[HSE06@PBE] β-Li₃Sb, +1% uniaxial strain along [111], other dimensions held: theoretical bandgap energy = 1.19 eV; vs expt.: unstrained Li3Sb (β, Fm-3m): band gap = 1.25 eV
[rigid-ion Morse (force field)] B1 SrO, at 6 GPa: mean atomic volume = 15.9 Å^3/atom; vs expt.: SrO (Fm-3m) at ambient pressure: volume = 14.99 Å³/atom (diffraction)
[PBEsol] cubic Hg₃ZnTe₄ (#215): bulk modulus B = 44 GPa
[PBEsol+D3(BJ)] rhombohedral AlF₃: mean atomic volume = 10.1 Å^3/atom; vs expt.: volume = 10.92 Å³/atom (diffraction)
[PBEsol] AlH3 (R-3c), at 3 GPa: theoretical bandgap energy = 2.49 eV; vs expt.: AlH3 (R-3c) at ambient pressure: optical gap = 3.72 eV (powder, UV-vis diffuse reflectance absorption edge)
[LDA] hexagonal Li₃P, -1% biaxial strain in the (11-20) plane: directionally averaged hole effective mass (harmonic mean) = 0.639 m0
[PBEsol] fluorite-type Sn₂Pt: bulk modulus B = 106 GPa
[vdW-DF-cx] α-GaCuO₂, at 10 GPa: mean atomic volume = 10.5 Å^3/atom; vs expt.: GaCuO2 (R-3m) at ambient pressure: volume = 11.32 Å³/atom (diffraction)
[PBEsol] trigonal WZrC (#156) (remark: without LO-TO splitting): highest-frequency Γ mode without LO–TO splitting = 631 cm-1
[PBEsol] rhombohedral NaN₃, +1% uniaxial strain along [11-20] (remark: doubtful: the cell may not be fully relaxed): effective mass of electrons = 1.51 m0
[PBE+D3(BJ)] rock-salt CaS (Fm-3m), -1.2% uniaxial strain along [001] (remark: doubtful): effective mass of electrons = 0.41 m0
[PBEsol] tetragonal In₂ScGaN₄ (#119): N(E) within ~0.2 eV of E_F = 0.013 states/eV per atom